{"compound": "nickel bismuthide", "space_group": "Cmcm, orthorhombic", "method": "DFT (LDA)", "total magnetic moment per atom [μ_B/atom]": 0.00}
{"compound": "Na₂W₆N₉", "space_group": "P-62m, hexagonal", "method": "DFT-r2SCAN", "volume per atom [Å^3/atom]": 11.4}
{"compound": "CsTa₇Te₄", "space_group": "Cmmm, orthorhombic", "method": "r²SCAN+rVV10", "specific surface energy of the easiest face in its most favourable termination [J/m^2]": 0.29}
{"compound": "LaMgAl₃C₂N₂", "space_group": "C2/m, monoclinic", "method": "DFT-r2SCAN", "E_form [eV/atom]": -0.81}
{"compound": "Th₆Pd₁₆In₇", "space_group": "Fm-3m, cubic", "method": "DFT-r2SCAN", "crystal density [g/cc]": 11.09, "E_compound − E_competing phases [meV per atom]": 78, "cohesive energy (E_coh) [eV/atom]": 4.81, "electronic DOS g(EF) [per eV per atom]": 0.61}
{"compound": "Bi2Te3-type indium sesquitelluride", "method": "r²SCAN+rVV10", "volume per atom [Å^3/atom]": 30.9, "measured": "In2Te3 (F-43m): volume 35.18 Å³/atom (diffraction)"}
{"compound": "NiFe4Te4", "space_group": "I4/m", "method": "r²SCAN, with faces that a learned potential relaxed and DFT didn't", "formation energy of a 5 nm nanoparticle from MLIP-relaxed slabs (no DFT relaxation) [eV/atom]": -0.008}
{"compound": "Cs₂AgYBr₄Cl₂", "space_group": "I4/mmm, tetragonal", "system": "(310) surface", "method": "r²SCAN+rVV10", "remark": "perhaps lowered by a distortion", "surface formation energy [J/m^2]": 0.32}